DFT results

| crystal | symmetry | case | method | remark | result | measured |
|---|---|---|---|---|---|---|
| BaSr3Pd | Pm-3m | - | TPSS | - | average volume per atom 46.3 A^3/atom | - |
| ordered SrZn0.5Cd0.5OS | Cm | - | DFT-HSE06 | - | calculated min. direct gap 3.287 eV; hole effective mass mh* harmonically averaged over directions 0.566 m0 | - |
| B2NAs | P-4m2 | at 5 GPa | DFT-HSE06 | - | calculated min. direct gap 0.870 eV | - |
| ordered BeSe0.4Te0.6 | I-4m2 | - | TM | - | hole effective mass mh* harmonically averaged over directions 0.339 m0 | - |
| ordered In0.5Al0.5P0.5Sb0.5 | R3m | -1.2% biaxial strain in the (0001) plane | DFT-r2SCAN | - | strain along the (0001) plane normal 0.615 % | - |
| Mg2Be2SSe3 | P3m1 | - | B3LYP | - | calculated min. direct gap 4.456 eV | - |
| rhombohedral barium titanium oxide | R3m | +3% biaxial strain in the (10-10) plane | DFT-r2SCAN | - | calculated min. direct gap 3.466 eV | unstrained BaTiO3 (P4mm): smallest direct gap 3.05 eV (298 K, optical absorption) |
| TaMnIrAl | F-43m | +0.75% uniaxial strain along [111] | optPBE-vdW | doubtful: the gap is so narrow that the bands may be crossed or inverted | calculated min. direct gap 0.451 eV | - |
| TiTaCo2Si2 | Amm2 | -1.2% biaxial strain in the (010) plane | DFT-r2SCAN | - | min. optical phonon freq. at Γ (imag. as negative) 97.74 1/cm | - |
| Cu3Ga | Pm-3m | - | HSE03 | - | average volume per atom 12.6 A^3/atom | - |
| SnGeSi4 | I-4m2 | -2.25% biaxial strain in the (001) plane, other dimensions held | GFN1-xTB (tight binding) | - | energy difference ΔE with respect to the unstrained lattice 14.00 meV per atom; mean in-plane stress (negative in compression) -4.434 GPa | - |
| hexagonal zirconium(II) oxide | P-62m | -0.8% uniaxial strain along [1-100] | DFT-r2SCAN | - | average volume per atom 12.8 A^3/atom | unstrained ZrO (Fm-3m): volume 12.33 Å³/atom (diffraction) |
| Cs3F2Br | P-3m1 | -1.5% biaxial strain in the (10-10) plane | DFT-PBEsol | - | static k value 8.7 | - |
| ordered In0.5Ga0.25Al0.25P | Cm | - | DFT-r2SCAN | - | average volume per atom 23.0 A^3/atom | - |
| TiNbPtAl5 | Pmm2 | - | DFT-PBEsol | - | electron-phonon resistivity at 300 K 27.1 micro-ohm cm | - |
| Cs2AuCl | Fm-3m | - | DFT-PBEsol | - | formation enthalpy -1.07 eV/atom | - |